DFT results

We ran evGW@r2SCAN on CdSiO$_3$ [No. 72] and found that its theoretical band gap is 5.4 eV. Measurements on CdSiO3 (P21/c) find a band gap of 5.1 eV (powder, 10 K, synchrotron UV-VUV luminescence excitation edge).
We ran MS-PBEl on Zr$_4$RhGa [No. 97] and found that its theoretical band gap is 0.0 eV.
We ran r2SCAN on Pb2Ge3 [R-3m] (on the lattice of Sn2Ge3) and found that its theoretical band gap is 0.0 eV.
We ran HSE06 on ZnN [No. 216] and found that its theoretical band gap is 0.0 eV.
When cubic TiS$_2$ is calculated with r2SCANh, the theoretical band gap is 0.3 eV. In experiments on TiS2 (P-3m1), the band gap is 0.2 eV (approximate, degenerate semiconductor).
We ran DD-r2SCANH on CdZnTe2 [R3m] (+6.75% shear strain between [1-100] and [0001]) and found that its theoretical band gap is 1.7 eV.
We ran PBE0 on inverse spinel Mg2SnO4 [Imma] and found that its theoretical band gap is 5.2 eV.
When BeCd$_5$Te$_6$ [No. 146] is calculated with r2SCAN0, the theoretical band gap is 2.8 eV.